DFT results

Ti4Co3IrSb4 (P-43m) | PET-OMat-S (machine-learned potential) | formation energy -0.68 eV/atom
Hf3Zr3C2N4 (Pm) | DFT (PBEsol) | formation energy -1.68 eV/atom
As2S2Te (I4_1md) | PBEsol+D3 (remark: doubtful: it relaxed to a cell whose proportions differ from the given one's by over 8%) | formation energy -0.01 eV/atom
AlInGaPSb2 (C222_1) | DFT (PBEsol) | formation energy -0.16 eV/atom
Rb4PdPtC4 (C2/m) | PET-MAD-S 1.6+D3(BJ) (machine-learned potential) | formation energy -0.11 eV/atom
MgSnSTe (R3m) | DFT (PBE) (remark: doubtful: it includes the strain energy of another functional's geometry) | formation energy -0.64 eV/atom
α-AlAsO4 | DFT (PBE) | formation energy -1.98 eV/atom [expt.: formation enthalpy = -1431.1 kJ/mol, or -2.4721 eV/atom (298.15 K)]
antifluorite Na2S (Fm-3m) | DFT (PBE) (remark: doubtful: it includes the strain energy of another functional's geometry) | formation energy -1.08 eV/atom [expt.: formation enthalpy = -365 kJ/mol (298 K, thermochemical tables)]
Bi2Sb2Se3Te3 (C2/m) | r2SCAN+D4 | formation energy -0.28 eV/atom
TaMoN2 (P-3m1) | MS2 (remark: doubtful: it includes the strain energy of another functional's geometry) | formation energy -0.72 eV/atom
HfZr3O8 (I-42m) | DFT (PBE) (remark: doubtful: it includes the strain energy of another functional's geometry) | formation energy -3.43 eV/atom
Ba2CaPbTi4O12 (I4mm) | RPBE (remark: doubtful: it includes the strain energy of another functional's geometry) | formation energy -2.65 eV/atom
Ti2CO (R-3m) | DFT (PBEsol) | formation energy -1.90 eV/atom
HfTaS2Te2 (P2/m) | optB86b-vdW (remark: doubtful: it includes the strain energy of another functional's geometry) | formation energy -0.96 eV/atom
CoCu2 (I4/mmm) | DFT (PBEsol) | formation energy 0.13 eV/atom
WMoS2Se2 (Pm) | optB88-vdW (remark: doubtful: it includes the strain energy of another functional's geometry) | formation energy -0.80 eV/atom